Q: What does HSE06@PBE give for a 2D form of BiSb3Se3Te3 (in-plane uniaxial ε = +3%, ⊥ shortest lattice translation) (remark: doubtful)?
A: The electron affinity χ is 4.64 eV.

Task: estimate the GGA-PBE result for IrCu3Al8 intermetallic (C222) (+3% (010) biaxial strain).
Answer: cell volume per atom 15.7 Å^3/atom

Q: What does SevenNet-l3i5 (machine-learned potential) give for Co3InN (Pm-3m) (+2% uniaxial strain along [111])?
A: The cell volume per atom is 11.5 Å^3/atom.

Q: What does MACE-MPA-0 (machine-learned potential) give for Ge11Si (P3m1)?
A: The G_H is 43.17 GPa, the isotropic Young's modulus in the Voigt–Reuss–Hill (VRH) scheme is 108.6 GPa, the c11 is 139.8 GPa, the c12 is 46.20 GPa, the c13 is 37.99 GPa and the c33 is 148.0 GPa.

Q: What does PET-MAD-S 1.6 (machine-learned potential) give for ordered In0.2Sc0.8N (I4/m)?
A: The G_H is 140.6 GPa, the isotropic Young's modulus in the Voigt–Reuss–Hill (VRH) scheme is 337.4 GPa, the c11 is 359.8 GPa, the c12 is 99.61 GPa, the c13 is 103.8 GPa and the c33 is 353.1 GPa.

Task: estimate the GGA-PBE result for a 2D form of Hf2TiSe6 (hafnium titanium selenide) (+2% in-plane uniaxial strain perpendicular to the shortest lattice vector, other dimensions fixed).
Answer: ionization energy 5.25 eV

Task: estimate the DFT-LDA result for Heusler Co2MnGa.
Answer: E_f -0.20 eV atom⁻¹
In the lab, it shows a formation enthalpy of -120 kJ/mol (powder, 298 K, high-temperature direct synthesis calorimetry).

Q: What does r²SCAN give for MgO (magnesium oxide) (P42/mnm)?
A: The computed VBM–CBM gap is 4.12 eV.
Measurements on MgO (magnesia, Fm-3m) find a band gap of 7.8 eV.